Ga3AgSr [I4mm, #107] was studied in BLYP, where its DOS near E_F (about ±0.2 eV) equals 0.344 states/eV per atom.

Within EAM (force field), Pd3Co4 [I4/mmm, #139] (remark: without LO-TO splitting) is found to have a top zone-centre optical mode of 274 cm-1.

Within OFR2, AsSeBr [P3m1, #156] is found to have a calculated direct gap E_g,dir of 1.274 eV.

ZrPbO3 [P2_1/m, #11] (+1.2% uniaxial strain along [010]) was studied in HSE06 hybrid DFT, where its cell volume per atom equals 14.0 Å^3/atom. In experiments on unstrained ZrPbO3 (Pbam), the volume is 14.25 Å³/atom (300 K, diffraction).

Ru3Ge [Pm-3m, #221] was studied in HSE06 hybrid DFT, where its calculated band gap equals 0.00 eV.

Within r2SCAN meta-GGA, CaSiF6 [R-3, #148] is found to have a m_e* of 0.58 m_e.

Within GGA-PBEsol, AlBiCu2Se4 [I-42m, #121] is found to have a median optical transition energy of 3.170 eV.

NbCrF6 [P4/mmm, #123] (spins ferromagnetic) was studied in mBEEF, where its cell volume per atom equals 15.9 Å^3/atom. In experiments on NbCrF6 (I4/mmm), the volume is 16.22 Å³/atom (293 K, diffraction).

Within OFR2, LiMgPdSn-type GaCoFeMn (+1.5% biaxial strain in the (001) plane, other dimensions held) is found to have a DOS near E_F (about ±0.2 eV) of 1.245 states/eV per atom, an average band velocity magnitude at E_F of 1.684 10⁵ m/s, a spin polarization P close to the Fermi level of -30.15 % and a largest single-site spin moment (m_max) of 2.540 μB.

ordered Si0.5Sn0.5 [Fm-3m, #225] was studied in DFT-LDA, where its ΔE_f equals 0.27 eV/atom.

Within HSE06 hybrid DFT, ordered Cd0.5Zn0.5S0.5Se0.5 [P6_3mc, #186] (on the lattice of MgZnSSe) is found to have a mean nearest-neighbour distance of 2.383 angstrom and a mean Cd-site bond distance (CN = 4) of 2.511 angstrom.

AsOF [Cc, #9] (+1% biaxial strain in the (100) plane) was studied in PBEsol+D3, where its direction-averaged hole mass m_h (harmonic mean) equals 1.649 m_e.

Within r2SCAN meta-GGA, Ru3PtGa4 [R-3m] is found to have a unit-cell parameter a of 4.260 angstrom, a unit-cell edge length c of 20.95 angstrom, a density of 11.76 g/cm³ and a mean nearest-neighbour distance of 2.574 angstrom.

Within revTPSS, BaIrSiO6 [P312] is found to have a DOS near E_F (about ±0.2 eV) of 0.424 states/eV per atom, a spin polarization P close to the Fermi level of 30.15 % and a largest single-site spin moment (m_max) of 1.261 μB.

Cu4Ag3Ni [P2/m, #10] was studied in SevenNet-0 (machine-learned potential), where its lowest q = 0 optical phonon frequency ν_opt (minus sign if imaginary) equals -39.47 cm-1.

ordered Mg0.2Zn0.8S0.6Se0.4 [R3m, #160] was studied in GGA-PBEsol, where its ΔE_f equals -0.87 eV/atom.

Within HSE06 hybrid DFT, InCdLa [P6_3mc, #186] is found to have a calculated band gap of 0.00 eV.

TiSr4GeO8 [Cmmm, #65] was studied in r2SCAN meta-GGA, where its calculated direct gap E_g,dir equals 3.421 eV.

Within LAK, SrBa2I6 [P-62m, #189] (+1.6% uniaxial strain along [11-20]) is found to have a calculated band gap of 3.32 eV.

Al2Cu3Mn [P4/mmm, #123] was studied in GGA-PBEsol (remark: not the ground state; without LO-TO splitting), where its top zone-centre optical mode equals 304 cm-1.

Within v2-sregTM, Mo5NbTi [Fmm2, #42] (+1% uniaxial strain along [010]) is found to have a calculated band gap of 0.00 eV.

SnSr6O8 [Fm-3m, #225] was studied in rigid-ion Morse (force field), where its longitudinal wave velocity of the polycrystalline aggregate equals 5.103 km s⁻¹, its transverse wave speed c_T in a polycrystalline solid equals 2.919 km s⁻¹ and its Debye temperature from elastic constants equals 371.5 K.

Within PBEsol+DMFT, Ni4Co5 [I4/mmm, #139] (+1.5% shear strain between [001] and [110]) is found to have a calculated band gap of 0.00 eV.

Ni2AuIO6 [R3, #146] was studied in vdW-DF2, where its calculated band gap equals 0.00 eV.